DFT (r2SCAN) run on BaLa2O4 (space group Pnma) finished: average linear thermal expansivity at T = 300 K = 12.6 ×10⁻⁶ K⁻¹, full-QHA average linear expansion coefficient α at 300 K = 13.2 ×10⁻⁶ K⁻¹, Grüneisen parameter γ at 300 K = 1.52, isochoric temperature derivative of pressure at 300 K = 3.1 MPa/K, volumetric expansion from zero-point vibrations relative to the static lattice = 0.55 % of volume, equilibrium volume at 300 K = 18.17 Å³/atom
DFT (r2SCAN) run on antiperovskite Sc3SnC finished: average linear thermal expansivity at T = 300 K = 8.4 ×10⁻⁶ K⁻¹, average linear thermal expansion coefficient between 300 and 1000 K = 9.4 ×10⁻⁶ K⁻¹, full-QHA average linear expansion coefficient α at 300 K = 8.7 ×10⁻⁶ K⁻¹, electronic contribution to the CTE = 0.1 ×10⁻⁶ K⁻¹, Grüneisen parameter γ at 300 K = 1.36, isochoric temperature derivative of pressure at 300 K = 2.7 MPa/K
DFT (r2SCAN) run on YCuS2 (yttrium copper sulfide) (space group P212121) finished: average linear thermal expansivity at T = 300 K = 15.1 ×10⁻⁶ K⁻¹, full-QHA average linear expansion coefficient α at 300 K = 16.9 ×10⁻⁶ K⁻¹, Grüneisen parameter γ at 300 K = 1.84, isochoric temperature derivative of pressure at 300 K = 3.5 MPa/K, volumetric expansion from zero-point vibrations relative to the static lattice = 0.58 % of volume, equilibrium volume at 300 K = 20.33 Å³/atom [experiment: YCuS2 (Pnma): volume = 21.06 Å³/atom (diffraction)]
DFT (r2SCAN) run on La3YO6 (lanthanum yttrium oxide) (space group Ia-3) finished: average linear thermal expansivity at T = 300 K = 7.5 ×10⁻⁶ K⁻¹, average linear thermal expansion coefficient between 300 and 1000 K = 8.4 ×10⁻⁶ K⁻¹, full-QHA average linear expansion coefficient α at 300 K = 7.8 ×10⁻⁶ K⁻¹, Grüneisen parameter γ at 300 K = 1.34, isochoric temperature derivative of pressure at 300 K = 2.7 MPa/K, volumetric expansion from zero-point vibrations relative to the static lattice = 0.54 % of volume
DFT (r2SCAN) run on La3Ta2N6 (lanthanum tantalum nitride) (space group I4/mmm) finished: average linear thermal expansivity at T = 300 K = 8.1 ×10⁻⁶ K⁻¹, average linear thermal expansion coefficient between 300 and 1000 K = 8.9 ×10⁻⁶ K⁻¹, full-QHA average linear expansion coefficient α at 300 K = 8.6 ×10⁻⁶ K⁻¹, Grüneisen parameter γ at 300 K = 1.84, isochoric temperature derivative of pressure at 300 K = 4.1 MPa/K, volumetric expansion from zero-point vibrations relative to the static lattice = 0.48 % of volume
DFT (r2SCAN) run on BaSi2O5 (barium disilicate) (space group Pnma) finished: average linear thermal expansivity at T = 300 K = 12.0 ×10⁻⁶ K⁻¹, average linear thermal expansion coefficient between 300 and 1000 K = 13.2 ×10⁻⁶ K⁻¹, full-QHA average linear expansion coefficient α at 300 K = 12.8 ×10⁻⁶ K⁻¹, Grüneisen parameter γ at 300 K = 1.11, isochoric temperature derivative of pressure at 300 K = 2.0 MPa/K, volumetric expansion from zero-point vibrations relative to the static lattice = 0.75 % of volume [experiment: linear thermal expansion coefficient = 14.1 10⁻⁶/K]
DFT (r2SCAN) run on intermetallic LaAl4 (space group I4/mmm) finished: average linear thermal expansivity at T = 300 K = 14.1 ×10⁻⁶ K⁻¹, full-QHA average linear expansion coefficient α at 300 K = 15.2 ×10⁻⁶ K⁻¹, electronic contribution to the CTE = 0.1 ×10⁻⁶ K⁻¹, Grüneisen parameter γ at 300 K = 1.67, isochoric temperature derivative of pressure at 300 K = 3.0 MPa/K, volumetric expansion from zero-point vibrations relative to the static lattice = 0.63 % of volume
DFT (r2SCAN) run on MgAl10O16 (space group R3m) finished: average linear thermal expansivity at T = 300 K = 5.0 ×10⁻⁶ K⁻¹, average linear thermal expansion coefficient between 300 and 1000 K = 7.0 ×10⁻⁶ K⁻¹, full-QHA average linear expansion coefficient α at 300 K = 5.1 ×10⁻⁶ K⁻¹, Grüneisen parameter γ at 300 K = 1.07, isochoric temperature derivative of pressure at 300 K = 3.0 MPa/K, volumetric expansion from zero-point vibrations relative to the static lattice = 0.90 % of volume
r2SCAN+rVV10 run on BaTeS3 (space group Pnma) finished: average linear thermal expansivity at T = 300 K = 20.0 ×10⁻⁶ K⁻¹, full-QHA average linear expansion coefficient α at 300 K = 23.0 ×10⁻⁶ K⁻¹, Grüneisen parameter γ at 300 K = 1.34, isochoric temperature derivative of pressure at 300 K = 1.8 MPa/K, volumetric expansion from zero-point vibrations relative to the static lattice = 0.44 % of volume, equilibrium volume at 300 K = 28.76 Å³/atom
DFT (r2SCAN) run on L12 FePt3 (space group Pm-3m) finished: average linear thermal expansivity at T = 300 K = 9.9 ×10⁻⁶ K⁻¹, average linear thermal expansion coefficient between 300 and 1000 K = 10.2 ×10⁻⁶ K⁻¹, full-QHA average linear expansion coefficient α at 300 K = 10.6 ×10⁻⁶ K⁻¹, electronic contribution to the CTE = 0.1 ×10⁻⁶ K⁻¹, Grüneisen parameter γ at 300 K = 2.63, isochoric temperature derivative of pressure at 300 K = 7.3 MPa/K
DFT (r2SCAN) run on zinc-blende BeSe (space group F-43m) finished: average linear thermal expansivity at T = 300 K = 7.7 ×10⁻⁶ K⁻¹, average linear thermal expansion coefficient between 300 and 1000 K = 9.6 ×10⁻⁶ K⁻¹, full-QHA average linear expansion coefficient α at 300 K = 7.9 ×10⁻⁶ K⁻¹, Grüneisen parameter γ at 300 K = 0.94, isochoric temperature derivative of pressure at 300 K = 1.8 MPa/K, volumetric expansion from zero-point vibrations relative to the static lattice = 0.91 % of volume
DFT (r2SCAN) run on Ca6HfO8 (calcium hafnium oxide) (space group Fm-3m) finished: average linear thermal expansivity at T = 300 K = 11.1 ×10⁻⁶ K⁻¹, average linear thermal expansion coefficient between 300 and 1000 K = 12.4 ×10⁻⁶ K⁻¹, full-QHA average linear expansion coefficient α at 300 K = 11.6 ×10⁻⁶ K⁻¹, Grüneisen parameter γ at 300 K = 1.50, isochoric temperature derivative of pressure at 300 K = 3.5 MPa/K, volumetric expansion from zero-point vibrations relative to the static lattice = 0.80 % of volume